DFT results

| Formula | Space group | Case | experiment | Theory | Remark | Result |
|---|---|---|---|---|---|---|
| Y2CoWO6 | R-3 | - | - | HSEsol | - | maximum atom-resolved spin moment 2.031 μ_B |
| NiWO4 | P2/c | +3% uniaxial strain along [010] | NiWO4 (P2/c): ordered moment 2.25 μB (for Ni, by neutron diffraction, on a single crystal) | r²SCAN | - | maximum atom-resolved spin moment 1.671 μ_B; strain energy Es 5.157 meV/atom; σ_uniaxial (tensile > 0) 5.387 GPa |
| LiLa2RuO6 | P21/c | +2% uniaxial strain along [100], other dimensions held | unstrained LiLa2RuO6 (P21/c): ordered moment 2.2 μB (powder, for Ru, neutron diffraction) | r²SCAN | - | maximum atom-resolved spin moment 2.025 μ_B; strain energy Es 2.771 meV/atom; σ_uniaxial (tensile > 0) 4.029 GPa |
| hexagonal Gd2O3 | - | (10-10) plane strained biaxially by +1.5%, remaining dimensions unchanged | - | optB86b-vdW+U+SOC | - | maximum atom-resolved spin moment 6.802 μ_B; magnitude of the largest atomic orbital magnetic moment 0.008 μ_B |
| F8InLi2Ni | Cmmm | external pressure of 3 GPa | - | PBEsol+SOC | - | maximum atom-resolved spin moment 0.791 μ_B; magnitude of the largest atomic orbital magnetic moment 0.040 μ_B |
| CoGa2SSe3 | P1 | - | - | PBE0 | not the ground state | maximum atom-resolved spin moment 2.572 μ_B |
| eriochalcite (Cl2CuH4O2) | - | external pressure of 7.5 GPa | - | r2SCAN+rVV10 | - | maximum atom-resolved spin moment 0.663 μ_B |
| CoCr2O6Sn | R3 | - | - | BEEF-vdW | - | maximum atom-resolved spin moment 2.835 μ_B |
| CuO4SnZn2 | Pmm2 | - | - | HSE06 | - | maximum atom-resolved spin moment 0.756 μ_B |
| CGd2N2O2 | P-3m1 | -0.75% (0001) biaxial strain | - | HSE06 | - | maximum atom-resolved spin moment 6.920 μ_B |
| B2CoMn | Pmc2_1 | - | - | PBEsol+SOC | - | maximum atom-resolved spin moment 1.619 μ_B; magnitude of the largest atomic orbital magnetic moment 0.024 μ_B |
| KAgMnCl6 | P312 | - | - | r²SCAN | - | maximum atom-resolved spin moment 3.066 μ_B |
| C6H14CuN4O12 | P-1 | - | - | r2SCAN+D3(BJ) | - | maximum atom-resolved spin moment 0.728 μ_B |
| MnNaO2 | P2/c | - | MnNaO2 (C2/m): ordered moment 2.92 μB (for Mn) | GAM | - | maximum atom-resolved spin moment 3.700 μ_B |
| MgMnO2 | P2_1/m | +1.5% shear deformation between [100] and [010] | - | mBJ | - | maximum atom-resolved spin moment 4.467 μ_B |
| Cs4RhO4 | C2/m | - | - | PBEsol+SOC | - | maximum atom-resolved spin moment 1.521 μ_B; magnitude of the largest atomic orbital magnetic moment 0.092 μ_B |